Calculated properties

r²SCAN gives trigonal SrCa3Al3Si5 (P3m1, no. 156) a volume per atom of 22.5 Å3/atom.

r2SCAN+rVV10 gives rhombohedral K4Ba3Bi7O21 (R3, no. 146) a volume per atom of 15.3 Å3/atom.

r²SCAN predicts that ZnBe31O32 (P3m1) has a volume per atom of 7.0 Å3/atom.

r2SCAN+rVV10 predicts that rhombohedral YSiTe3 (R-3, no. 148) has a volume per atom of 33.1 Å3/atom.

r²SCAN gives monoclinic LuScTe2Se2 (C2/c, no. 15) a volume per atom of 27.3 Å3/atom.

In experiments on GeS (Pnma), the volume is 20.48 Å³/atom (diffraction). rev-vdW-DF2 gives orthorhombic germanium(II) sulfide (Cmcm, no. 63) a volume per atom of 20.2 Å3/atom.

Experimentally, Ba2InSbSe5 (Cmc21) has a volume of 29.56 Å³/atom (153 K, diffraction). r2SCAN+rVV10 gives orthorhombic Ba2InSbSe5 (Cmc21, no. 36) a volume per atom of 29.9 Å3/atom.

r2SCAN+rVV10 predicts that triclinic Hg3Re8Se16 (P-1, no. 2) has a volume per atom of 22.7 Å3/atom.